NaCl-type SnAs: calculated and measured properties

### Resistivity at 300 K
| source | value | notes |
|---|---|---|
| the Boltzmann equation for a metal (on r²SCAN's electron-phonon coupling, with PBEsol's spin-orbit correction) | 9.63 μΩ cm | calculated |
| PBEsol | 7.484 μΩ cm | calculated |
| PBEsol with spin–orbit coupling | 7.7 μΩ cm | calculated |
| r2SCAN | 9.37 μΩ cm | calculated |
| expt. | 50 μΩ cm | 298 K |

### Superconducting temperature
| source | value | notes |
|---|---|---|
| r2SCAN | 1.6 K | calculated |
| isotropic Eliashberg theory in r²SCAN | 1.6 K | calculated |
| r²SCAN, by McMillan's formula | 1.8 K | calculated |
| PBEsol with spin–orbit coupling | 0.79 K | calculated |
| PBEsol with spin–orbit coupling, by Allen and Dynes formula | 0.89 K | calculated |
| PBEsol with spin–orbit coupling, by McMillan's formula | 0.88 K | calculated |
| r²SCAN, by Allen and Dynes formula | 1.8 K | calculated |
| anisotropic Eliashberg theory in r²SCAN | 1.7 K | calculated |
| isotropic Eliashberg theory in PBEsol | 0.7 K | calculated |
| anisotropic Eliashberg theory in PBEsol | 0.7 K | calculated |
| expt. | 3.5 K | NaCl structure |
| expt. | 3.6 K | roughly, from the resistivity, on a crystal |
| expt. | 3.65 K | - |

### Electron-phonon coupling
| source | value | notes |
|---|---|---|
| linear response in r²SCAN | 0.55 | calculated |
| linear response in PBEsol | 0.47 | calculated |
| r2SCAN | 0.548 | calculated |
| PBEsol with spin–orbit coupling | 0.47 | calculated |
| expt. | 0.66 | single crystal, by McMillan's formula, inverted McMillan equation from Tc and calorimetric Debye temperature |
| expt. | 0.62 | by McMillan's formula, from transport and heat capacity measurements |
| expt. | 0.7 | NaCl-type (rock salt), by McMillan's formula, heat capacity with McMillan formula |